Computed values

Crystal & Symmetry & System & Method & Remark & Result & experiment \\
\hline
CdSn$_3$O$_4$ & - & nanosheet, +1% uniaxial strain in its plane, at right angles to a shortest lattice vector & DFT (LDA) & - & total energy per atom referenced to zero strain 0.826 meV/atom; σ$_{2D}$ (uniaxial, tensile positive) 0.663 N/m & - \\
willemite-II Si$_3$N$_4$ & I$\bar{4}$3d & - & MACE-MPA-0 (machine-learned potential) & - & atomic volume 9.8 Å^3/atom & Si3N4 (P63/m): volume 10.39 Å³/atom (200 K, diffraction) \\
TaAg$_3$ & Pm$\bar{3}$m & -3% uniaxial strain along [111] & LAK & - & calculated band-gap energy 0.00 eV & - \\
Ru4GeSi3 & R3 & -2% biaxial strain in the (0001) plane & DFT (PBEsol) & - & total energy per atom referenced to zero strain 15.24 meV/atom; mean biaxial stress (tension positive) -9.521 GPa & - \\
Cu3Cd3P4 & P-43m & on the lattice of Cu3Zn3P4 & DFT (PBEsol) & - & mean NN distance 2.343 Å; average Cd-site bond length (8 nearest neighbors) 2.654 Å & - \\
HfWTe8 & P422 & -0.75% biaxial strain in the (001) plane & DFT (PBE) & - & unit-cell parameter a 6.556 Å; c-axis lattice parameter 7.025 Å; density 7.606 g cm⁻³; mean NN distance 2.867 Å; minimum first-shell distance around W 2.857 Å; longest W–neighbour distance in the first coordination sphere 2.857 Å & - \\
Cd$_5$HgS$_6$ & Cm & +0.5% biaxial strain in the (001) plane & Stillinger-Weber (force field) & - & total energy per atom referenced to zero strain 0.515 meV/atom; mean biaxial stress (tension positive) 0.663 GPa & - \\
CdZnSn$_4$O$_{10}$ & Amm2 & -2% biaxial strain in the (010) plane & MACE-MPA-0 (machine-learned potential) & - & total energy per atom referenced to zero strain 7.387 meV/atom; mean biaxial stress (tension positive) -4.274 GPa & - \\
YHF$_2$ & P4/mmm & - & SevenNet-0 (machine-learned potential) & - & lowest Γ-point phonon frequency excluding acoustic modes (imaginary reported as negative) 92.44 cm⁻¹ & - \\
Ge$_3$Si$_7$ & R3m & +1.6% biaxial strain in the (010) plane & GFN1-xTB (tight binding) & doubtful & effective mass of electrons 0.36 m_e & - \\
Mg$_3$CdO$_4$ & Pm$\bar{3}$m & - & DFT (PBEsol) & - & atomic volume 10.6 Å^3/atom & - \\
Ag2CuBr3 & P-3m1 & - & PBE+D3(BJ) & doubtful: the cell is unstable against strain in DFT & incompressibility 50 GPa & - \\
Li4SrSe2Br2 & P4/mmm & -1.5% uniaxial strain along [110] & DFT (PBE) & - & calculated direct band gap 2.673 eV & - \\
Ge$_3$Si & C2/m & +1% uniaxial strain along [001] & Tersoff (force field) & without LO-TO splitting & top zone-centre optical mode 492 cm⁻¹ & - \\
CoAgZn2 & P4/mmm & +0.5% biaxial strain in the (001) plane & PW91 & doubtful & average DOS within approximately ±0.2 eV of the Fermi level 0.497 states/eV per atom & - \\
TiWRu$_2$ & P4/mmm & -1.5% biaxial strain in the (001) plane & DFT (PBE) & - & average DOS within approximately ±0.2 eV of the Fermi level 0.695 states/eV per atom; mean Fermi speed 4.786 10⁵ m/s & - \\